HSE06+BSE predicts that PbBiO2F (space group P2_1/m, No. 11) (-1.5% uniaxial strain along [001]) has a refractive index at 589 nm with excitons of 2.427.
DFT (r2SCAN) predicts that ordered Sn0.3Ge0.1Si0.6 (space group R3m, No. 160) (+3.38% shear strain between [0001] and [11-20]) has an energy relative to the unstrained cell of 3.799 meV/atom and a shear stress of 1.468 GPa.
hybrid DFT (HSE06) gives Pd2CuAs (space group Fm-3m, No. 225) a formation energy of -0.36 eV per atom.
DFT (LDA) predicts that Mg3CuO4 (space group Pm-3m, No. 221) has a volume of 8.9 Å³ per atom.
DFT (PBEsol) predicts that Ta3Ir (space group Pm-3n, No. 223) has a volume of 16.7 Å³ per atom.
DFT (r2SCAN) gives Tl6Si5 (space group R-3c, No. 167) a density of states within about 0.4 eV of the Fermi level of 0.249 states/eV per atom.
TM predicts that ordered Mg0.5Zn0.5S (space group R3m, No. 160) (-1.5% biaxial strain in the (0001) plane) has a volume of 20.4 Å³ per atom.
GW (G0W0 from HSE06) gives RbCsCaH4 (space group I4mm, No. 107) a calculated band gap of 5.99 eV.
hybrid DFT (HSE06) gives Mn2RuC6As6 (space group P-31m, No. 162) a net magnetic moment of 0.67 μB per atom.
DFT (r2SCAN) gives ordered Hg0.8Zn0.2S0.8Te0.2 (space group Imm2, No. 44) (on the lattice of Cd4ZnS4Te) (remark: without LO-TO splitting) a highest zone-center phonon frequency of 277 cm⁻¹.
DFT (r2SCAN) predicts that MgYPtGe2 (space group I-4m2, No. 119) has a lowest optical phonon at the zone centre (negative if imaginary) of 76.67 cm⁻¹.
PET-OMAD-S (machine-learned potential) predicts that ScCuZnAl (space group F-43m, No. 216) has a formation energy of -0.39 eV per atom.
DFT (PBEsol) gives Be5Hf (space group P6/mmm, No. 191) a bulk modulus of 135 GPa.
HISS gives Mn4Pt3Ni (space group P4/mmm, No. 123) (on the lattice of Mn4Co3Ni) a density of states within about 0.2 eV of the Fermi level of 0.184 states/eV per atom, a spin polarisation near the Fermi level of 9.80 % and a largest spin moment on one atom of 4.410 μB.
hybrid DFT (HSE06) predicts that W2Ni (space group Cmmm) has a density of states within about 0.2 eV of the Fermi level of 0.568 states/eV per atom.
r²SCAN+D3(BJ) gives AgNCO (space group P2_1/m, No. 11) (-4.5% uniaxial strain along [100], other dimensions held) an energy relative to the unstrained cell of 3.581 meV/atom and a uniaxial stress, positive in tension of -1.982 GPa.
DFT (PBEsol) predicts that SrAg2Cu (space group R3m, No. 160) has a formation energy of -0.09 eV per atom.
r²SCAN+rVV10 gives InSnCrF6 (space group P3) (remark: doubtful) a mean electron effective mass of 1.18 electron masses.
hybrid DFT (HSE06) predicts that ordered Zr0.5Ti0.5NbN (space group Pm, No. 6) has a calculated band gap of 0.00 eV.
DFT (r2SCAN) predicts that BeAu2SiTe4 (space group I-4) has a volume of 27.5 Å³ per atom.
MACE-MPA-0 (machine-learned potential) gives orthorhombic NiGe (+1.6% biaxial strain in the (010) plane) a volume of 13.8 Å³ per atom. Experiment gives unstrained NiGe (Pnma) a volume of 13.40 Å³/atom (diffraction).
hybrid DFT (HSE06) gives NaHHfF6 (space group P1, No. 1) a mean electron effective mass of 0.61 electron masses.
HSEsol predicts that HfSc3Ni2 (space group Fmm2, No. 42) has a calculated band gap of 0.00 eV.
rMS-RPBEl gives Pd5Al3 (space group Cmmm) (remark: doubtful: it includes the strain energy of another functional's geometry) a formation energy of -0.91 eV per atom.